Relaxed structures from a DFT study of interstitial Co in PbZrO3 (Pbam)

They can include metastable forms and reference structures, such as a clean host or a free molecule. Learned potentials proposed many of the starting structures, and made any amorphous part.

A periodic cell (CoO48Pb16Zr16, charge +2, atomic moments summing to 2.9 μB), relaxed in r2SCAN with forces of up to 0.13 eV/Å left:
81
Lattice="-5.9157 0 8.2202 5.9157 0 8.2202 0 11.8259 0" pbc="T T T"
O 0.15 2.904 1.888
O -0.27 9.113 1.882
Zr 1.426 4.514 2.092
Zr -1.425 7.386 2.058
O 0.082 6.02 2.19
O 0.134 0.125 2.307
O -1.382 1.787 4.148
O 1.627 4.165 4.141
Pb -1.785 4.39 4.118
Pb 1.823 7.399 4.077
O -1.6 7.792 4.111
O 1.29 10.003 4.101
Pb -1.146 10.276 4.077
Pb 1.18 1.539 4.634
O -2.959 5.924 5.779
O 2.957 5.946 5.811
O -0.042 11.815 5.862
O 2.809 0.099 6.013
O -3.067 0.048 6.134
Zr 4.313 1.455 6.142
O -0.037 5.893 6.08
Zr -1.434 7.375 6.149
Zr -4.396 10.246 6.135
Zr -1.595 1.438 6.188
Zr 1.427 4.522 6.188
Zr 1.512 10.301 6.167
O 3.157 3.134 6.33
O 0.246 2.776 6.366
O -2.783 3.096 6.434
O -3.099 8.743 6.417
O 2.799 8.757 6.393
O -0.187 9.009 6.389
Pb -4.727 1.303 7.655
O -1.143 1.161 8.219
O 4.666 1.223 8.191
Pb 4.201 4.328 8.234
Pb -1.786 4.377 8.232
O -4.121 4.822 8.228
O 1.823 4.781 8.233
O -1.781 7.047 8.226
O 4.155 7.081 8.225
Pb -4.158 7.417 8.222
Pb 1.757 7.427 8.219
Pb -1.218 10.299 8.207
Pb 4.689 10.32 8.213
O -4.749 10.561 8.203
O 1.185 10.652 8.22
Pb 1.23 1.478 8.285
O 0.143 2.884 10.049
O -2.913 2.936 10.069
O 3.143 3.082 10.055
O -3.17 8.688 10.091
O 2.724 8.681 10.069
O -0.252 9.071 10.115
Co -4.343 1.52 10.235
O -2.975 0.028 10.331
Zr -1.43 1.457 10.28
Zr 4.401 1.466 10.291
Zr 1.456 4.447 10.282
Zr -1.395 7.343 10.262
Zr -4.394 10.307 10.255
Zr 1.567 10.362 10.259
O 0.129 6.008 10.433
O 3.051 11.755 10.376
O 0.067 0.04 10.575
O -2.869 5.852 10.635
O 3.022 5.897 10.674
Pb 1.785 7.326 12.241
Pb -1.139 10.199 12.227
Pb 1.158 1.507 12.332
O -1.295 1.784 12.327
O 1.67 4.075 12.331
O -1.627 7.767 12.323
O 1.295 10.037 12.318
Pb -1.793 4.427 12.438
O 0.06 0.092 14.184
O -0.017 5.904 14.216
Zr 1.434 4.489 14.383
Zr -1.421 7.379 14.395
O 0.177 2.846 14.504
O -0.205 9.027 14.551

A periodic cell (CoO48Pb16Zr16, charge +4, atomic moments summing to 1 μB), relaxed in r2SCAN with forces of up to 0.24 eV/Å left:
81
Lattice="-5.9157 0 8.2202 5.9157 0 8.2202 0 11.8259 0" pbc="T T T"
O 0.214 2.832 1.858
O -0.277 9.157 1.866
Zr -1.417 7.381 2.047
Zr 1.445 4.52 2.084
O 0.254 0.252 2.241
O 0.074 5.995 2.156
O -1.332 1.79 4.136
O 1.608 4.114 4.133
Pb 1.848 7.414 4.065
O -1.556 7.799 4.104
O 1.269 10.046 4.073
Pb -1.17 10.222 4.077
Pb -1.769 4.394 4.166
Pb 1.129 1.562 4.581
O -3.017 6.003 5.803
O 2.91 5.995 5.787
O -0.079 11.824 5.83
O 2.726 0.208 5.96
Zr 4.289 1.467 6.109
O -0.124 5.792 6.133
Zr -1.423 7.39 6.136
Zr -4.403 10.235 6.118
Zr 1.51 10.319 6.146
O -3.2 0.205 6.247
Zr -1.595 1.469 6.214
Zr -4.443 4.497 6.183
Zr 1.458 4.526 6.175
O 0.314 2.731 6.338
O 3.249 3.206 6.322
O -2.658 3.212 6.361
O -3.014 8.837 6.446
O 2.857 8.823 6.361
O -0.139 8.995 6.377
Pb -4.821 1.162 7.703
O -1.132 1.194 8.214
O 4.698 1.196 8.179
Pb 4.213 4.393 8.233
Pb -1.682 4.486 8.166
O -4.072 4.819 8.229
O 1.835 4.779 8.228
O -1.769 7.024 8.219
O 4.155 7.09 8.213
Pb -4.139 7.391 8.187
Pb 1.761 7.433 8.218
Pb -1.192 10.301 8.197
Pb 4.628 10.28 8.187
O -4.778 10.672 8.199
O 1.217 10.685 8.2
Pb 1.253 1.486 8.262
O -3.071 2.779 10.06
O 0.116 2.904 10.053
O 3.15 3.091 10.062
O -3.143 8.708 10.069
O 2.732 8.687 10.07
O -0.222 9.063 10.101
Co -4.356 1.494 10.203
Zr -4.383 10.284 10.249
Zr 1.588 10.375 10.24
O -3.028 0.084 10.318
Zr -1.407 1.45 10.272
Zr 4.38 1.499 10.287
Zr 1.461 4.445 10.282
Zr -1.38 7.349 10.258
O 0.15 6.027 10.424
O 3.105 11.739 10.36
O 0.032 0.012 10.554
O -2.86 5.831 10.635
O 3.019 5.92 10.666
Pb 1.763 7.321 12.179
Pb -1.114 10.218 12.202
O -1.27 1.824 12.324
O 1.65 4.084 12.341
O -1.608 7.76 12.315
O 1.319 10.081 12.314
Pb 1.181 1.544 12.368
Pb -1.725 4.469 12.466
O -0.01 0.043 14.191
O -0.102 5.793 14.232
Zr -1.413 7.381 14.385
O 0.328 2.72 14.555
O -0.117 8.963 14.588

A periodic cell (CoO48Pb16Zr16, charge +4, atomic moments summing to 2.8 μB), relaxed in r2SCAN with forces of up to 0.10 eV/Å left:
81
Lattice="-5.9157 0 8.2202 5.9157 0 8.2202 0 11.8259 0" pbc="T T T"
O 0.271 2.775 1.896
O -0.294 9.158 1.876
Zr 1.463 4.556 2.099
Zr -1.429 7.379 2.055
O 0.252 0.247 2.246
O 0.062 5.987 2.167
O -1.328 1.768 4.135
O 1.591 4.134 4.14
Pb 1.846 7.422 4.111
O -1.574 7.795 4.112
O 1.264 10.043 4.087
Pb -1.178 10.216 4.139
Pb -1.789 4.39 4.155
Pb 1.172 1.551 4.665
O -2.996 5.962 5.808
O 2.926 5.967 5.801
O -0.056 11.818 5.887
O 2.776 0.146 6.022
O -3.122 0.107 6.139
Zr 4.312 1.462 6.138
O -0.113 5.811 6.144
Zr -1.436 7.378 6.144
Zr -4.4 10.239 6.129
Zr -1.597 1.447 6.196
Zr 1.439 4.521 6.183
Zr 1.512 10.309 6.164
O 3.194 3.167 6.326
O 0.272 2.754 6.379
O -2.723 3.153 6.367
O -3.056 8.788 6.438
O 2.819 8.777 6.36
O -0.175 9.006 6.372
Pb -4.746 1.237 7.643
Pb -1.708 4.476 8.134
O -1.17 1.179 8.221
O 4.698 1.225 8.201
Pb 4.195 4.377 8.23
O -4.094 4.796 8.233
O 1.844 4.781 8.236
O -1.786 7.017 8.227
O 4.148 7.077 8.222
Pb -4.15 7.394 8.183
Pb 1.746 7.423 8.231
Pb -1.199 10.297 8.201
Pb 4.65 10.314 8.17
O -4.76 10.626 8.203
O 1.199 10.644 8.216
Pb 1.233 1.461 8.264
O -3.068 2.786 10.105
O 0.116 2.903 10.052
O 3.156 3.085 10.072
O -3.157 8.7 10.078
O 2.72 8.669 10.079
O -0.238 9.056 10.107
Zr -4.421 10.251 10.248
O -3.096 0.146 10.329
Co -4.359 1.498 10.251
Zr -1.385 1.468 10.278
Zr 4.353 1.469 10.295
Zr 1.461 4.454 10.287
Zr -1.386 7.347 10.263
Zr 1.57 10.35 10.255
O 0.144 6.022 10.424
O 3.083 11.726 10.373
O 0.029 0.015 10.555
O -2.855 5.82 10.638
O 3.022 5.909 10.673
Pb 1.755 7.316 12.202
Pb -1.125 10.2 12.239
O -1.306 1.794 12.325
O 1.656 4.09 12.334
O -1.627 7.757 12.321
O 1.288 10.043 12.317
Pb 1.166 1.53 12.371
Pb -1.733 4.45 12.498
O 0.018 0.058 14.18
O -0.079 5.834 14.224
Zr 1.445 4.488 14.396
Zr -1.42 7.38 14.399
O 0.233 2.788 14.483
O -0.168 8.995 14.568

A periodic cell (CoO48Pb16Zr16, charge +5, atomic moments summing to 1.9 μB), relaxed in r2SCAN with forces of up to 0.22 eV/Å left:
81
Lattice="-5.9157 0 8.2202 5.9157 0 8.2202 0 11.8259 0" pbc="T T T"
O 0.284 2.768 1.852
O -0.283 9.163 1.851
Zr -1.42 7.373 2.049
Zr 1.484 4.562 2.091
O 0.251 0.254 2.229
O 0.079 5.991 2.163
O -1.319 1.781 4.131
O 1.594 4.098 4.127
Pb 1.852 7.431 4.093
O -1.549 7.803 4.104
O 1.263 10.062 4.072
Pb -1.185 10.218 4.104
Pb -1.76 4.4 4.174
Pb 1.136 1.561 4.618
O -3.012 6 5.806
O 2.913 5.991 5.78
O -0.091 11.817 5.857
O 2.729 0.203 5.986
Zr 4.282 1.468 6.098
O -0.124 5.789 6.131
Zr -1.419 7.389 6.135
Zr -1.593 1.476 6.222
Zr -4.434 4.5 6.187
Zr 1.462 4.527 6.174
Zr 1.506 10.316 6.155
O -3.217 0.213 6.25
O 3.248 3.204 6.327
O 0.304 2.739 6.362
O -2.66 3.213 6.352
O -3.012 8.839 6.442
O 2.858 8.82 6.354
O -0.141 8.997 6.38
Pb -4.847 1.117 7.643
Pb -1.659 4.501 8.14
O -1.145 1.201 8.219
O 4.726 1.199 8.182
Pb 4.215 4.397 8.232
O -4.067 4.82 8.235
O 1.848 4.784 8.227
O -1.769 7.026 8.22
O 4.151 7.08 8.214
Pb -4.135 7.385 8.175
Pb 1.753 7.427 8.221
Pb -1.197 10.302 8.192
Pb 4.596 10.269 8.171
O -4.777 10.713 8.195
O 1.215 10.68 8.202
Pb 1.263 1.48 8.255
O 0.124 2.915 10.049
O -3.071 2.779 10.052
O 3.157 3.078 10.061
O -3.146 8.72 10.068
O 2.731 8.682 10.072
O -0.228 9.068 10.098
Co -4.358 1.497 10.19
Zr 1.571 10.359 10.235
O -3.096 0.163 10.299
Zr -1.368 1.486 10.269
Zr 4.353 1.473 10.297
Zr 1.477 4.455 10.286
Zr -1.373 7.358 10.257
Zr -4.42 10.255 10.255
O 0.158 6.032 10.42
O 3.093 11.729 10.363
O 0.022 0.019 10.553
O -2.847 5.835 10.646
O 3.028 5.915 10.672
Pb 1.756 7.321 12.177
Pb -1.13 10.214 12.203
O -1.273 1.836 12.324
O 1.642 4.082 12.344
O -1.6 7.765 12.317
O 1.303 10.07 12.309
Pb 1.197 1.542 12.357
Pb -1.698 4.478 12.481
O -0.025 0.03 14.166
O -0.102 5.787 14.236
Zr 1.506 10.215 14.321
Zr -1.412 7.376 14.389
O 0.339 2.706 14.561
O -0.117 8.963 14.606

A periodic cell (CoO48Pb16Zr16, charge +5, atomic moments summing to 3.8 μB), relaxed in r2SCAN with forces of up to 0.16 eV/Å left:
81
Lattice="-5.9157 0 8.2202 5.9157 0 8.2202 0 11.8259 0" pbc="T T T"
O 0.297 2.762 1.905
O -0.295 9.176 1.86
Zr -1.431 7.389 2.045
Zr 1.482 4.614 2.107
O 0.276 0.278 2.221
O 0.081 6.015 2.168
O -1.299 1.771 4.112
O 1.578 4.124 4.125
Pb 1.862 7.447 4.109
O -1.565 7.802 4.104
O 1.275 10.082 4.066
Pb -1.178 10.221 4.139
Pb -1.773 4.396 4.166
Pb 1.196 1.557 4.673
O -3.01 5.986 5.825
O 2.914 5.988 5.786
O -0.062 11.818 5.884
O 2.771 0.173 6.042
O -3.133 0.132 6.115
Zr 4.322 1.473 6.131
Zr -1.426 7.388 6.131
Zr -4.392 10.241 6.114
Zr -1.586 1.453 6.188
Zr 1.452 4.529 6.172
O -0.141 5.78 6.155
Zr 1.519 10.319 6.156
O -2.697 3.174 6.337
O 3.214 3.188 6.319
O 0.289 2.752 6.381
O -3.026 8.813 6.44
O 2.849 8.807 6.355
O -0.15 9.001 6.364
Pb -4.734 1.227 7.623
Pb -1.661 4.503 8.089
Pb -4.133 7.388 8.147
Pb 4.648 10.314 8.132
O -1.185 1.19 8.217
O 4.715 1.245 8.206
Pb 1.255 1.46 8.239
Pb 4.204 4.398 8.22
O -4.088 4.771 8.243
O 1.852 4.79 8.227
O -1.772 7.02 8.221
O 4.15 7.075 8.214
Pb 1.748 7.425 8.215
Pb -1.193 10.295 8.177
O -4.743 10.653 8.196
O 1.207 10.66 8.208
O 0.117 2.917 10.049
O -3.098 2.752 10.095
O 3.149 3.079 10.064
O -3.156 8.7 10.064
O 2.721 8.67 10.073
O -0.236 9.066 10.093
Co -4.357 1.51 10.239
Zr -4.429 10.219 10.225
Zr 1.569 10.341 10.241
O -3.126 0.188 10.324
Zr -1.33 1.478 10.273
Zr 4.322 1.468 10.284
Zr 1.473 4.468 10.282
Zr -1.371 7.357 10.255
O 0.158 6.036 10.417
O 3.077 11.73 10.375
O 0.026 0.016 10.552
O -2.846 5.834 10.648
O 3.034 5.913 10.663
Pb 1.752 7.322 12.191
Pb -1.122 10.211 12.236
O -1.319 1.804 12.316
O 1.658 4.101 12.33
O -1.613 7.767 12.314
O 1.284 10.042 12.308
Pb 1.192 1.549 12.38
Pb -1.689 4.462 12.517
O 0.006 0.046 14.176
O -0.101 5.807 14.222
Zr 1.457 4.492 14.397
Zr -1.412 7.385 14.393
O 0.254 2.776 14.461
O -0.138 8.98 14.584

A periodic cell (CoO48Pb16Zr16, charge +7, atomic moments summing to 1.9 μB), relaxed in r2SCAN with forces of up to 0.13 eV/Å left:
81
Lattice="-5.9157 0 8.2202 5.9157 0 8.2202 0 11.8259 0" pbc="T T T"
O 0.214 2.775 1.841
O -0.062 8.899 1.758
Zr 1.362 4.473 2.001
Zr -1.382 7.422 2.014
O -0.187 5.753 2.136
O -0.062 11.767 2.405
Pb 1.025 1.222 4.087
O -1.326 1.848 4.101
O 1.623 4.03 4.104
Pb -1.723 4.287 4.102
Pb 1.718 7.48 4.116
O -1.653 7.759 4.103
O 1.402 10.003 4.102
Pb -1.289 10.424 4.108
O 2.904 5.91 5.721
O -3.324 6.244 5.765
O -0.053 11.778 5.8
O -3.02 0.059 5.878
O 3.125 2.995 5.938
O 3.035 11.759 5.937
O -0.166 5.772 6.054
Zr -1.556 1.501 6.169
Zr 1.364 4.472 6.208
Zr -1.382 7.42 6.193
Zr -4.379 10.356 6.229
Zr 1.55 10.36 6.162
O -2.671 3.252 6.282
Zr 4.458 7.497 6.261
O 0.202 2.791 6.374
O 2.841 8.745 6.428
O -0.073 8.912 6.442
O -2.969 8.883 6.566
Pb 1.265 1.548 8.118
Pb -4.204 7.469 8.11
Pb -1.236 10.308 8.11
O 4.71 1.149 8.226
O -1.206 1.152 8.201
Pb -1.678 4.435 8.208
Pb 4.243 4.445 8.223
O -4.11 4.638 8.206
O 1.808 4.646 8.222
O -1.751 6.88 8.196
O 4.161 6.888 8.228
O -4.685 10.773 8.209
O 1.234 10.771 8.217
Pb -4.646 1.548 8.303
Pb 1.712 7.468 8.319
Pb 4.684 10.311 8.322
O -0.031 8.862 9.877
O 2.951 8.886 9.865
O 0.265 2.7 10.039
O -3.066 8.752 9.981
O 3.25 3.257 10.145
Zr -1.405 1.343 10.229
Zr -1.459 7.495 10.162
Zr 1.535 10.354 10.199
Zr 4.354 1.501 10.254
Zr 1.403 4.351 10.309
Zr -4.364 10.352 10.264
O 2.888 0.064 10.549
O -2.785 3 10.492
O -2.889 11.764 10.489
O -0.219 5.718 10.639
O -3.017 5.91 10.702
O 2.586 6.245 10.66
O -0.022 11.702 10.798
Pb 1.379 1.387 12.321
O -1.375 1.888 12.324
Co -2.78 3.007 12.325
O 1.666 4.043 12.322
Pb -1.553 5.277 12.321
Pb 2.034 7.471 12.324
O -1.605 7.595 12.32
O 1.472 9.509 12.324
Pb -1.406 10.425 12.33
O -0.017 11.706 13.849
O -0.214 5.725 14
Zr 1.403 4.351 14.336
Zr -1.404 1.346 14.418
O 0.26 2.704 14.609
O -0.036 8.869 14.767

A periodic cell (CoO48Pb16Zr16, charge +7, atomic moments summing to 3.8 μB), relaxed in r2SCAN with forces of up to 0.17 eV/Å left:
81
Lattice="-5.9157 0 8.2202 5.9157 0 8.2202 0 11.8259 0" pbc="T T T"
O -0.068 8.913 1.742
O 0.21 2.789 1.839
Zr 1.377 4.509 1.982
Zr -1.379 7.43 2.02
O -0.2 5.746 2.112
O -0.071 11.775 2.409
Pb 1.006 1.176 4.092
O -1.331 1.84 4.101
O 1.644 4.033 4.104
Pb -1.742 4.303 4.103
Pb 1.81 7.426 4.115
O -1.651 7.776 4.103
O 1.388 10.028 4.102
Pb -1.296 10.403 4.108
O -3.269 6.226 5.722
O 2.887 5.919 5.785
O -0.063 11.784 5.795
O -3.044 0.073 5.855
O 3.095 2.96 5.9
O 3.03 11.765 5.944
O -0.184 5.761 6.081
Zr -1.565 1.507 6.166
Zr 1.377 4.508 6.227
Zr -1.38 7.429 6.187
Zr -4.385 10.347 6.232
Zr 1.554 10.342 6.164
O -2.674 3.262 6.262
Zr 4.468 7.463 6.259
O 0.202 2.8 6.369
O 2.841 8.751 6.432
O -2.988 8.871 6.538
O -0.078 8.923 6.459
Pb 1.264 1.561 8.097
Pb -4.202 7.459 8.113
Pb -1.25 10.274 8.125
O 4.71 1.146 8.23
O -1.204 1.151 8.197
Pb -1.641 4.465 8.171
O -4.091 4.615 8.208
O 1.825 4.622 8.22
O -1.774 6.893 8.177
O 4.141 6.903 8.247
O -4.689 10.789 8.207
O 1.23 10.79 8.219
Pb -4.646 1.562 8.325
Pb 4.279 4.474 8.261
Pb 1.712 7.459 8.316
Pb 4.67 10.278 8.309
O -0.068 8.899 9.876
O 2.932 8.873 9.893
O 0.225 2.723 10.044
O -3.067 8.757 9.978
Zr -1.394 1.311 10.205
O 3.247 3.265 10.165
Zr -1.45 7.459 10.166
Zr 1.528 10.345 10.196
Zr 4.348 1.507 10.257
Zr 1.395 4.37 10.296
Zr -4.361 10.336 10.262
O -2.817 2.964 10.529
O -0.134 5.807 10.484
O -2.894 11.771 10.48
O 2.864 0.079 10.57
O -3.034 5.922 10.638
O 2.642 6.227 10.702
O -0.024 11.711 10.807
Pb 1.398 1.397 12.318
O -1.446 1.869 12.324
Co -2.835 2.956 12.326
O 1.597 4.085 12.323
Pb -1.383 5.173 12.325
Pb 2.042 7.471 12.323
O -1.58 7.555 12.321
O 1.452 9.476 12.324
Pb -1.402 10.392 12.33
O -0.019 11.715 13.837
O -0.128 5.815 14.158
Zr 1.396 4.369 14.349
Zr -1.391 1.314 14.442
O 0.22 2.729 14.608
O -0.074 8.909 14.764

A periodic cell (CoO48Pb16Zr16, charge -4, atomic moments summing to 0.7 μB), relaxed in r2SCAN with forces of up to 0.10 eV/Å left:
81
Lattice="-5.9157 0 8.2202 5.9157 0 8.2202 0 11.8259 0" pbc="T T T"
Co -0.295 0.254 0.408
O -0.063 8.851 1.622
O 0.093 2.91 2.039
Zr 1.389 4.425 2.094
O 0.02 5.92 2.109
Zr -1.43 7.347 2.072
O -0.122 0.03 2.377
O 1.131 10.068 4.043
O 1.642 4.13 4.142
O -1.209 7.686 4.086
Pb 1.571 7.693 4.072
O -1.315 1.887 4.229
Pb -1.799 4.364 4.2
Pb 1.118 1.56 4.257
Pb -1.289 10.266 4.335
O 2.934 5.936 5.819
O -0.066 0.013 5.867
O -3.016 6.051 5.915
O 2.769 8.755 5.918
O -3.03 8.859 5.875
O 2.912 0.072 5.984
O -3.069 0.096 6.051
Zr 1.529 10.391 6.138
O 3.27 3.171 6.247
O -2.602 3.33 6.152
Zr 1.452 4.505 6.194
O -0.041 5.881 6.206
Zr 4.399 7.337 6.187
Zr -1.468 7.381 6.155
Zr -1.585 1.535 6.281
O 0.306 2.771 6.345
O -0.183 9.067 6.325
Pb -4.224 1.483 8.026
Pb 4.443 10.032 8.091
Pb 1.263 1.501 8.227
Pb 4.244 4.216 8.232
O -4.16 4.583 8.249
O 1.848 4.677 8.235
O 4.091 6.985 8.224
O -1.743 7.516 8.208
O -3.809 9.902 8.19
Pb -1.294 10.138 8.214
O 1.353 10.676 8.207
O -1.062 1.26 8.261
O 4.222 1.613 8.321
Pb -4.243 7.61 8.385
Pb -1.785 4.491 8.487
Pb 1.702 7.232 8.538
O -0.155 9.026 10.04
O 0.177 2.862 10.098
O 0.017 5.96 10.055
Zr -4.551 10.47 10.094
O -2.746 3.121 10.183
Zr -1.562 1.457 10.306
O 3.15 3.269 10.319
Zr 1.426 4.462 10.345
O 2.861 8.825 10.255
Zr 1.541 10.374 10.292
Zr 4.326 1.523 10.401
O -2.866 5.861 10.366
Zr -1.474 7.382 10.355
O -3.169 8.667 10.445
O -2.983 11.822 10.353
O 2.815 6.106 10.5
O -0.038 0.003 10.612
O 2.781 0.154 10.6
Pb -1.215 10.331 12.178
Pb 1.148 1.457 12.269
O -1.356 1.829 12.33
O -1.192 7.584 12.348
O 1.201 9.968 12.319
O 1.557 4.308 12.362
Pb -1.784 4.241 12.515
Pb 1.587 7.601 12.509
O -0.035 11.768 13.649
Zr 1.428 4.496 14.436
O -0.075 5.845 14.388
Zr -1.371 1.343 14.512
O 0.257 2.796 14.519
Zr 1.391 10.413 14.505
O -0.039 8.864 14.673

A periodic cell (CoO48Pb16Zr16, charge +2, atomic moments summing to 1 μB), relaxed in r2SCAN:
81
Lattice="-5.9157 0 8.2202 5.9157 0 8.2202 0 11.8259 0" pbc="T T T"
O -0.152 9.002 1.709
O 0.164 2.85 1.882
Zr -1.415 7.389 2.044
Zr 1.431 4.495 2.099
Zr 1.487 10.303 2.083
O 0.002 5.932 2.235
O -0.016 11.806 2.425
Pb 1.153 1.468 4.025
Pb -1.796 4.445 4.045
O -1.329 1.827 4.097
O 1.617 4.055 4.133
O -1.618 7.773 4.083
O 1.329 10.003 4.118
Pb 1.795 7.384 4.172
Pb -1.154 10.36 4.192
O 0.017 0.024 5.79
O -2.955 5.912 5.772
O 2.962 5.91 5.804
O -0.002 5.898 5.98
Zr -1.488 1.526 6.132
Zr -1.432 7.334 6.117
O 2.962 11.823 6.093
Zr 4.363 1.458 6.165
Zr 1.414 4.439 6.172
Zr 1.553 10.371 6.166
O -2.956 11.825 6.247
O -0.167 8.981 6.331
O -2.777 3.104 6.364
O 3.102 3.062 6.434
O -3.147 8.719 6.361
O 2.801 8.755 6.426
O 0.15 2.827 6.507
Co -2.959 0.001 8.217
O -1.386 1.141 8.218
O 4.746 1.21 8.218
Pb 1.288 1.514 8.215
Pb -4.809 1.885 8.217
Pb -1.767 4.33 8.217
Pb 4.142 4.404 8.216
O -4.207 4.649 8.218
O 1.778 4.803 8.218
O 4.135 7.027 8.218
O -1.709 7.183 8.218
Pb 1.772 7.424 8.22
Pb -4.15 7.498 8.22
Pb -1.109 9.944 8.22
Pb 4.626 10.316 8.222
O 1.168 10.616 8.217
O -4.531 10.688 8.217
O 0.155 2.822 9.93
O 3.111 3.072 10.007
O 2.811 8.766 10.002
O -2.772 3.109 10.074
O -3.14 8.725 10.073
O -0.16 8.975 10.101
O -2.961 0.003 10.187
O 2.954 0.005 10.342
Zr -1.488 1.525 10.303
Zr 4.362 1.457 10.27
Zr 1.413 4.44 10.262
Zr -1.433 7.335 10.321
Zr 1.552 10.371 10.271
O -0.013 5.887 10.455
O 0.013 0.022 10.646
O 2.953 5.918 10.632
O -2.961 5.916 10.663
O -1.331 1.826 12.339
O 1.616 4.057 12.303
Pb 1.794 7.384 12.277
O 1.33 10.003 12.317
Pb -1.153 10.36 12.251
Pb 1.152 1.467 12.405
Pb -1.796 4.446 12.38
O -1.618 7.773 12.354
O -0.013 11.808 14.009
O 0.013 5.943 14.201
Zr 1.432 4.494 14.336
Zr -1.414 7.389 14.394
Zr 1.486 10.304 14.353
O 0.158 2.855 14.556
O -0.158 9.009 14.724

A periodic cell (CoO48Pb16Zr16, charge +1, atomic moments summing to 2 μB), relaxed in r2SCAN with forces of up to 0.26 eV/Å left:
81
Lattice="-5.9157 0 8.2202 5.9157 0 8.2202 0 11.8259 0" pbc="T T T"
O 0.138 2.855 1.821
O -0.17 9.004 1.841
Co -1.436 4.47 2.047
Zr 1.433 4.465 2.042
O -0.103 5.876 2.14
O -0.027 0.009 2.408
Pb 1.136 1.49 4.135
O -1.345 1.789 4.122
O 1.57 4.138 4.088
Pb 1.793 7.465 4.138
O -1.692 7.771 4.112
O 1.31 9.996 4.109
Pb -1.154 10.38 4.129
Pb -1.611 4.341 4.664
O 0.035 0.048 5.8
O -2.98 5.93 5.841
O 2.994 5.873 5.864
O -0.047 5.942 5.986
O 3.022 11.75 5.975
Zr 4.368 1.454 6.136
O -2.9 11.741 6.058
Zr -1.564 1.416 6.185
Zr 1.41 4.468 6.157
Zr -1.457 7.446 6.178
Zr -4.409 10.384 6.153
Zr 1.52 10.382 6.176
O 0.079 2.898 6.314
O 3.017 2.994 6.311
O -2.844 3.055 6.347
O 2.685 8.69 6.332
O -3.227 8.695 6.379
O -0.246 9.068 6.38
Pb 4.247 4.564 7.65
O 4.716 1.114 8.209
O -1.176 1.174 8.223
Pb -4.769 1.546 8.188
Pb 1.223 1.592 8.211
O 1.68 4.72 8.186
O -4.139 4.769 8.217
O -1.804 7.066 8.211
O 4.141 7.173 8.193
Pb -4.201 7.45 8.242
O -4.763 10.697 8.215
O 1.162 10.724 8.211
Pb -1.746 4.469 8.309
Pb 1.746 7.428 8.272
Pb -1.225 10.321 8.257
Pb 4.679 10.337 8.262
O -3.126 8.782 10.023
O 2.805 8.821 9.996
O -0.145 8.969 9.992
O 0.234 2.771 10.071
O 3.127 3.111 10.101
O -2.738 3.164 10.108
Zr -1.546 1.469 10.272
Zr 4.37 1.456 10.278
Zr 1.44 4.482 10.274
O -0.143 5.817 10.349
Zr -1.44 7.415 10.27
Zr 4.431 7.455 10.275
Zr -4.392 10.385 10.271
Zr 1.51 10.378 10.282
O -2.989 0.045 10.42
O 2.878 0.076 10.398
O 2.86 6.016 10.507
O -3.019 5.969 10.597
O -0.051 11.811 10.646
Pb 1.165 1.542 12.201
Pb -1.799 4.451 12.18
O -1.312 1.861 12.318
O 1.476 4.153 12.336
O -1.673 7.751 12.315
O 1.332 9.983 12.323
Pb 1.807 7.394 12.399
Pb -1.176 10.426 12.369
O 0.044 0.071 13.995
O -0.01 5.978 14.328
Zr 1.403 4.468 14.36
Zr -1.443 7.48 14.365
O -0.25 9.099 14.569
O 0.063 2.925 14.703

A periodic cell (CoO48Pb16Zr16, charge +1, atomic moments summing to 2 μB), relaxed in r2SCAN with forces of up to 0.12 eV/Å left:
81
Lattice="-5.9157 0 8.2202 5.9157 0 8.2202 0 11.8259 0" pbc="T T T"
O 0.163 2.828 1.843
O -0.234 9.03 1.841
Zr 1.465 4.434 2.071
Zr -1.41 7.361 2.053
O 0.021 5.926 2.189
O 0.022 0.012 2.461
Pb -1.822 4.408 4.037
Pb 1.15 1.503 4.107
O -1.318 1.829 4.124
Pb 1.803 7.395 4.066
O -1.681 7.7 4.111
O 1.332 9.966 4.12
Pb -1.172 10.398 4.075
O 1.569 4.123 4.155
O -0.004 0.002 5.787
O 2.898 5.93 5.848
O -2.891 5.796 5.983
O -2.965 11.792 6.006
O 2.903 0.019 6.083
Zr -1.454 7.47 6.147
Zr -1.553 1.424 6.167
Zr 4.37 1.392 6.193
Zr 1.35 4.466 6.193
O -0.081 5.896 6.15
Zr -4.404 10.349 6.178
Zr 1.512 10.35 6.161
O 3.182 3.139 6.348
O -2.844 3.019 6.353
O -3.188 8.698 6.36
O 2.764 8.739 6.43
O -0.185 9.015 6.404
O 0.136 2.831 6.452
Pb -1.782 4.577 7.707
O -1.177 1.083 8.233
O 4.735 1.142 8.241
Pb 1.155 1.51 8.221
Pb -4.695 1.591 8.238
O -4.222 4.707 8.203
O 1.795 4.736 8.232
O 4.117 7.06 8.233
O -1.792 7.17 8.216
Pb -4.189 7.425 8.24
Pb 1.722 7.419 8.225
Pb -1.24 10.311 8.249
Pb 4.704 10.291 8.233
O -4.741 10.673 8.233
O 1.149 10.687 8.236
Pb 4.175 4.418 8.317
O 0.112 2.861 10.081
O -2.867 2.992 10.093
O 3.126 3.073 10.097
O -3.213 8.685 10.086
O 2.688 8.666 10.12
O -0.251 9.067 10.109
Zr -1.55 1.458 10.3
Zr 4.383 1.462 10.29
Co -1.322 4.42 10.252
Zr 1.435 4.45 10.284
Zr -1.455 7.397 10.274
Zr -4.392 10.36 10.287
Zr 1.529 10.383 10.275
O 0.05 5.989 10.37
O -2.904 11.744 10.428
O 3.017 11.763 10.443
O -2.934 5.894 10.566
O 2.996 5.872 10.602
O 0.041 0.027 10.67
Pb 1.791 7.504 12.223
O 1.636 4.126 12.335
O -1.681 7.747 12.341
O 1.309 9.956 12.337
Pb -1.176 10.352 12.256
Pb 1.133 1.475 12.396
O -1.347 1.766 12.364
Pb -1.792 4.354 12.817
O -0.014 11.8 14.038
O -0.14 5.832 14.235
Zr 1.349 4.452 14.37
Zr -1.46 7.428 14.397
O 0.159 2.799 14.574
O -0.177 8.973 14.662
